Calculated properties

* CaGeMoO6 (P312): GGA-PBE density 4.407 g/cm³, mean distance to the nearest neighbour 1.978 Å, lattice constant a 5.108 Å, lattice constant c 5.081 Å, mean distance from the Ca site to its 6 nearest neighbours 2.424 Å
* Co<sub>6</sub>TiGe<sub>6</sub> (#191): GGA-PBEsol density 8.577 g/cm³, mean distance to the nearest neighbour 2.416 Å, lattice constant a 4.955 Å, lattice constant c 7.625 Å, mean distance from the Ti site to its 20 nearest neighbours 2.984 Å
* ZnPb<sub>2</sub>SeTe<sub>2</sub> (#164): GGA-PBE density 7.608 g/cm³, mean distance to the nearest neighbour 3.015 Å, lattice constant a 4.354 Å, lattice constant c 10.82 Å, mean distance from the Zn site to its 6 nearest neighbours 2.942 Å
* SnTiZn (#194): GGA-PBE density 7.061 g/cm³, mean distance to the nearest neighbour 2.761 Å, lattice constant a 4.639 Å, lattice constant c 5.853 Å, mean distance from the Zn site to its 11 nearest neighbours 2.927 Å
* V<sub>2</sub>Hf<sub>3</sub>CN<sub>4</sub> (#160): GGA-PBE density 10.84 g/cm³, mean distance to the nearest neighbour 2.183 Å, lattice constant a 3.174 Å, lattice constant c 37.18 Å, mean distance from the V site to its 6 nearest neighbours 2.154 Å
* Br2Cs4FH (Cmmm, No. 65): GGA-PBE density 3.868 g/cm³, mean distance to the nearest neighbour 3.173 Å, lattice constant a 11.78 Å, lattice constant b 12.43 Å, lattice constant c 4.174 Å, mean distance from the Br site to its 14 nearest neighbours 3.979 Å
* CPb9 (I-4): r²SCAN density 9.892 g/cm³, mean distance to the nearest neighbour 2.736 Å, lattice constant a 8.967 Å, lattice constant c 7.836 Å
* cubic indium(III) nitride, -3% (001) biaxial strain: GGA-PBE density 6.803 g/cm³, mean distance to the nearest neighbour 2.172 Å, shortest distance from N to its first shell of neighbours 2.172 Å, longest distance from N to its first shell of neighbours 2.172 Å, strain normal to the (001) plane 3.686 %; vs measured: unstrained InN (cubic, F-43m): density 6.97 g/cm³ (X-ray)
* HfMoSe5 (No. 6), external pressure of 2.5 GPa: GGA-PBE density 6.049 g/cm³, mean distance to the nearest neighbour 2.459 Å, mean distance from the Se site to its first shell of neighbours 2.547 Å
* HfSiC<sub>2</sub> (#156): r²SCAN density 7.327 g/cm³, mean distance to the nearest neighbour 1.985 Å, lattice constant a 3.303 Å, lattice constant c 16.59 Å, mean distance from the Hf site to its 4 nearest neighbours 2.117 Å
* HfSnS4 (Imma): GGA-PBE density 4.868 g/cm³, mean distance to the nearest neighbour 2.570 Å, lattice constant a 7.339 Å, lattice constant b 7.436 Å, lattice constant c 10.64 Å, mean distance from the Hf site to its 6 nearest neighbours 2.573 Å
* AuNaS<sub>2</sub> (#141): GGA-PBEsol density 6.161 g/cm³, mean distance to the nearest neighbour 2.438 Å, lattice constant a 5.348 Å, lattice constant c 10.71 Å, mean distance from the Au site to its 6 nearest neighbours 2.580 Å
* Pt<sub>3</sub>PbS<sub>4</sub>Se<sub>4</sub> (#10): rVV10 density 7.852 g/cm³, mean distance to the nearest neighbour 2.539 Å, lattice constant a 6.570 Å, lattice constant b 3.769 Å, lattice constant c 10.56 Å, β of the conventional cell 90.96 °
* SrCo2CO (Fmmm): GGA-PBE density 4.898 g/cm³, mean distance to the nearest neighbour 2.028 Å, lattice constant a 8.339 Å, lattice constant b 8.632 Å, lattice constant c 8.798 Å, mean distance from the Sr site to its 16 nearest neighbours 3.144 Å
* MoZnBa<sub>2</sub>O<sub>6</sub> (#225): GGA-PBE density 6.430 g/cm³, mean distance to the nearest neighbour 2.152 Å, lattice constant a 8.191 Å, mean distance from the Mo site to its 6 nearest neighbours 1.939 Å; vs measured: a = 8.103 Å
* Pt<sub>3</sub>Rb<sub>2</sub>S<sub>4</sub> (#69): r²SCAN density 6.429 g/cm³, mean distance to the nearest neighbour 2.625 Å, lattice constant a 6.408 Å, lattice constant b 10.92 Å, lattice constant c 13.05 Å, mean distance from the Pt site to its 4 nearest neighbours 2.359 Å; vs measured: a = 6.39, b = 10.84, c = 13.3 Å (diffraction, on the paper's own axes)